Calculated properties

When C5H4N2O3S2 (#2) (ε_biax = -1.2% in the (001) plane) is calculated with HSE06+D3(BJ), the calculated direct band gap is 3.264 eV.
We ran HSE03 on KOH (caustic potash) (#160) and found that its calculated direct band gap is 5.043 eV.
We ran TASK on Cl (elemental chlorine) (#64) (6 GPa) and found that its calculated direct band gap is 3.248 eV.
When NbSI2 (#5) is calculated with HSE06+D3, the calculated direct band gap is 1.416 eV.
We ran HSE06 hybrid DFT on alpha-YPS and found that its calculated direct band gap is 6.684 eV.
When BSF (#38) is calculated with AK13, the calculated direct band gap is 3.792 eV.
We ran DFT (PBEsol) on MgZnSe2 (#156) (+4.5% [0001] uniaxial strain, lateral dimensions fixed) and found that its calculated direct band gap is 1.342 eV.
When SrPtF6 (#225) (ε_biax = +4.5% in the (001) plane) is calculated with DFT-LDA, the calculated direct band gap is 2.369 eV.
When BaSr2Sc2O6 (I4/mmm) is calculated with CAM-B3LYP+SOC, the calculated direct band gap is 6.452 eV.
We ran HSE06 hybrid DFT on In3PAs2 (#44) and found that its calculated direct band gap is 0.688 eV. As measured, In3PAs2 (alloy, F-43m) has a band gap of 0.7 eV (0 K, transmission edge and photoluminescence).
We ran MN12-SX on zinc aluminate spinel (#227) and found that its calculated direct band gap is 5.974 eV.
When zinc-blende SiSn (ε_biax = +1.5% in the (111) plane) is calculated with HSE06 hybrid DFT, the calculated direct band gap is 1.100 eV, the hole effective mass (harmonic mean over directions) is 0.123 m₀, the ΔE vs. the undeformed cell is 5.572 meV/atom and the mean in-plane stress σ_∥ (positive = tensile) is 2.188 GPa.
When MgZn3STe3 (#38) (+2% axial strain in the [100] direction) is calculated with evGW0@r²SCAN, the calculated direct band gap is 1.784 eV.
When MgC2 (magnesium dicarbide) (#136) is calculated with DFT-LDA, the calculated direct band gap is 2.865 eV.
We ran HSE06 hybrid DFT on AgIn2AsSe2 (#119) and found that its calculated direct band gap is 0.570 eV and its hole effective mass (harmonic mean over directions) is 0.161 m₀.
When SnSe2 (stannic selenide) (#166) (+2% axial strain in the [11-20] direction) is calculated with r²SCAN+D3(BJ), the calculated direct band gap is 0.690 eV. In experiments on SnSe2 (phase not stated), the smallest direct gap is 1.97 eV (single crystal, 77 K, allowed direct transitions, n-type, optical absorption).
We ran HSE06 hybrid DFT on Al6As5Sb (#156) and found that its calculated direct band gap is 1.609 eV.
When MgCd4S3Se2 (#160) is calculated with LAK, the calculated direct band gap is 1.722 eV.
When SiN2 (#205) (ε_biax = -1.2% in the (001) plane) is calculated with DD-PBE0, the calculated direct band gap is 7.564 eV.
When MgV2O2F8 (#12) (1 GPa) is calculated with HSE06 hybrid DFT, the calculated direct band gap is 5.199 eV.
We ran DFT-LDA on MgCdZnHgS4 (I-4) and found that its calculated direct band gap is 1.285 eV.
When CdHg3S4 (#215) is calculated with r2SCAN meta-GGA, the calculated direct band gap is 0.211 eV.
When wurtzite InP (P63mc) (-1.6% biaxial strain in the (10-10) plane) is calculated with vdW-DF3-opt2, the calculated direct band gap is 0.565 eV. Experiment gives InP (P63mc) a band gap of 1.42 eV (nanostructure, 300 K, photoluminescence).
We ran rVV10 on skippenite (Bi2Se2Te) (#166) (+3.6% [0001] uniaxial strain, lateral dimensions fixed) and found that its calculated direct band gap is 0.557 eV. Experiment gives unstrained Bi2Se2Te (alloy, R-3m) a band gap of 0.25 eV (ARPES at 10-80 K).
When Zr2Pt2GaBi (#122) (ε_biax = +1% in the (110) plane) is calculated with DD-r²SCANH+SOC, the calculated direct band gap is 1.113 eV.
We ran AM05 on YRhH6 (#166) and found that its calculated direct band gap is 1.856 eV.
When Al2SbP (#122) is calculated with HSE06 hybrid DFT, the calculated direct band gap is 1.353 eV and the median energy of optical excitations is 4.990 eV.
When CaTiAs2O8 (#12) (with the lattice vectors of CaTiP2O8) is calculated with sX-LDA, the calculated direct band gap is 4.055 eV.
We ran M08-HX on C6H12Se2 (#2) (0.5 GPa) and found that its calculated direct band gap is 5.281 eV.
When Al4SbAs3 (#38) is calculated with HSE06@PBE, the calculated direct band gap is 1.394 eV.
We ran evGW0@r²SCAN on Ag4Zn2SnSiO8 (#1) (ε_biax = -2.4% in the (100) plane) and found that its calculated direct band gap is 1.598 eV.
When C2HgN2Se2 (#12) (1 GPa) is calculated with HSE06+D3, the calculated direct band gap is 3.065 eV and the hole effective mass (harmonic mean over directions) is 0.966 m₀.